Simulation summary

When Sn₆SiS₂O₆ (R3m, #160) is calculated with DFT-HSE06, the theoretical bandgap energy is 2.29 eV.

We ran HSE03+SOC on PtCdAgZn (P4mm) (on the lattice of PtAuAgZn) and found that its theoretical bandgap energy is 0.00 eV.

We ran DFT (LDA) on HgNi (Pm3̄m, #221) (-2.25% biaxial strain in the (001) plane, other dimensions held) and found that its theoretical bandgap energy is 0.00 eV.

When alpha-calcium fluoride is calculated with DFT-HSE06, the theoretical bandgap energy is 9.45 eV. In experiments on CaF2 (Fm-3m), the band gap is 12.2 eV.

We ran GW (G0W0 from r²SCAN) on MgTiRhGa (F4̄3m, #216) and found that its theoretical bandgap energy is 1.17 eV.

When Ga₂SeSTe (Cc, #9) is calculated with DFT-PBEsol, the theoretical bandgap energy is 1.71 eV.

We ran GW (G0W0 from r²SCAN) on ZnGeS3 (R-3) and found that its theoretical bandgap energy is 2.17 eV.

When CaGeN (P4/nmm, #129) (+3% uniaxial strain along [001], other dimensions held) is calculated with DFT (LDA), the theoretical bandgap energy is 0.00 eV.

We ran DFT-HSE06 on Au4SnSb (P4/mmm) and found that its theoretical bandgap energy is 0.00 eV.

When Al4PAs3 (Pmm2) is calculated with r²SCAN0, the theoretical bandgap energy is 2.85 eV.

We ran rev-vdW-DF2 on PbSi₈C (R3m, #160) and found that its theoretical bandgap energy is 0.00 eV.

When HfGaSb (P4/nmm, #129) is calculated with DFT-HSE06, the theoretical bandgap energy is 0.00 eV.

We ran OFR2 on Ta₂VSi₆ (C222, #21) and found that its theoretical bandgap energy is 0.00 eV.

We ran r²SCAN+rVV10 on α-Sr₂VO₄ (+3% biaxial strain in the (001) plane) and found that its theoretical bandgap energy is 0.00 eV. Experiment gives Sr2VO4 (I4/mmm) a band gap of 0.2 eV (film, optical conductivity).

We ran DFT-HSE06 on ordered AlP₀.₇₅As₀.₂₅ (P4̄m2, #115) (-0.8% uniaxial strain along [100]) and found that its theoretical bandgap energy is 2.01 eV.

When Ga₂Se₂Te (I4₁md, #109) (-2% uniaxial strain along [001]) is calculated with DFT-PBEsol, the theoretical bandgap energy is 1.56 eV.

We ran HISS on La2NiCuC (P4/mmm) and found that its theoretical bandgap energy is 0.00 eV.

We ran DFT-HSE06 on HfNb₂VC₄ (P4/mmm, #123) and found that its theoretical bandgap energy is 0.00 eV.

When IrRh₃ (Pmmm, #47) is calculated with DFT-r2SCAN, the theoretical bandgap energy is 0.00 eV.

When SrSnS2 (R-3m) (on the lattice of SrPbS2) is calculated with LDA (VWN), the theoretical bandgap energy is 1.22 eV.

When Ba₃Sc₄O₉ (R3̄, #148) (+4.5% biaxial strain in the (11-20) plane, other dimensions held) is calculated with DD-r²SCANH, the theoretical bandgap energy is 5.64 eV.

When LiZn₂GaCd (I4̄m2, #119) is calculated with HISS (remark: doubtful: it relaxed to a cell whose proportions differ from the given one's by over 8%), the theoretical bandgap energy is 0.00 eV.

We ran PBEsol0 on Be₂Zn₃CdSe₂Te₄ (C2, #5) (-2% uniaxial strain along [100]) and found that its theoretical bandgap energy is 2.62 eV.

We ran DFT-r2SCAN on CaAl₂C₂ (P3̄m1, #164) (-3.6% biaxial strain in the (0001) plane) and found that its theoretical bandgap energy is 1.06 eV.